Calculated properties

Within DFT-r2SCAN, Ti2Ir2NiCuAl2 (P-4m2) is found to have a density of states within about 0.2 eV of the Fermi energy of 0.716 states/eV per atom.

TiSiC2 (P6_3mc) was studied in DFT-PBEsol, where its electron effective mass equals 0.36 m_e.

Within DFT (LDA), Li2SnSSe2 (Imm2) is found to have an electron effective mass of 0.27 m_e.

Within rev-vdW-DF2, hexagonal close-packed Ru is found to have a theoretical band gap of 0.00 eV. In the lab, it shows a band gap of 0 eV (hexagonal, a metal, no gap).

Within DFT-r2SCAN, NiCo2Pt (P4/mmm) is found to have a theoretical band gap of 0.00 eV.

IrNi5 (Cmmm) ((010) in-plane biaxial strain of -1.5%) was studied in DFT-PBEsol (remark: without LO-TO splitting), where its highest-frequency Γ mode without LO–TO splitting equals 293 cm^-1.

Cd4Te3Se (P-43m) was studied in PET-OMat-S (machine-learned potential), where its energy relative to the composition-weighted average of CdTe and CdSe in their F-43m forms equals 8.722 meV atom⁻¹.

Within DFT (LDA), Nb3AlC2 (P6_3/mmc) is found to have a theoretical band gap of 0.00 eV.

YPt3P (P4mm) was studied in DFT-HSE06, where its volume equals 17.2 Å^3/atom.

Within DFT-PBEsol, Sc3Zr2TiCo6 (Cmmm) ((001) in-plane biaxial strain of -1.2%) is found to have a net magnetic moment μ of 0.23 Bohr magnetons per atom.

Within DFT-PBEsol, Sr2CaRuO6 (I4/m) is found to have a density of states within about 0.4 eV of the Fermi energy of 0.378 states/eV per atom, a DOS spin polarization near E_F of 60.08 %, a highest phonon frequency at q = 0 for the cell used in the calculation of 745.3 cm^-1 and a largest local magnetic moment (spin contribution) of 1.056 μB.

K4ZnSb2 (R-3m) was studied in vdW-DF2, where its theoretical E_g (direct) equals 0.665 eV.

Within DFT-r2SCAN, AlBP2 (P3m1) (at 2.5 GPa) is found to have a theoretical band gap of 0.68 eV.

Mg3HgS4 (P-43m) was studied in rSCAN, where its electron effective mass equals 0.23 m_e.

Within DFT-r2SCAN, B2 CoAl (biaxially strained by +3% in the (111) plane, cell otherwise fixed) is found to have a lowest zone-center optical phonon frequency (negative if imaginary) of 299.0 cm^-1.

Within revTPSS, ZrPd2Ga (Fm-3m) is found to have a density of states within about 0.2 eV of the Fermi energy of 0.660 states/eV per atom and a Fermi-surface average of v_F of 3.803 10⁵ m/s.

Within HISS+SOC, MgBePb2P2As2 (P1) (remark: doubtful) is found to have an electron effective mass of 0.21 m_e.

Within DFT-r2SCAN, Al2Ga2P2BiSb (Pmm2) (remark: without LO-TO splitting) is found to have a highest-frequency Γ mode without LO–TO splitting of 390 cm^-1.

Within optB88-vdW, IrGe (Pnma) is found to have a theoretical band gap of 0.00 eV. When it is measured, the band gap is 0 eV (a metal, no gap).

Sc2TiGeO7 (Cm) was studied in DFT-r2SCAN, where its bulk modulus B equals 149 GPa.

Within DFT-PBEsol, MnCoZn4 (P4/mmm) (-3% uniaxial strain along [100]) is found to have a volume of 12.5 Å^3/atom.

Within rVV10, ZrTiSe4Br4 (C2) is found to have an E_f of -1.14 eV atom⁻¹.

Ag2CdVTe4 (I-42m) (uniaxial [001] strain of -1.5%) was studied in DFT-HSE06, where its theoretical band gap equals 0.00 eV.

Within PBEsol+D3(BJ), Be2HgZnSe4 (P3m1) is found to have a theoretical E_g (direct) of 0.463 eV.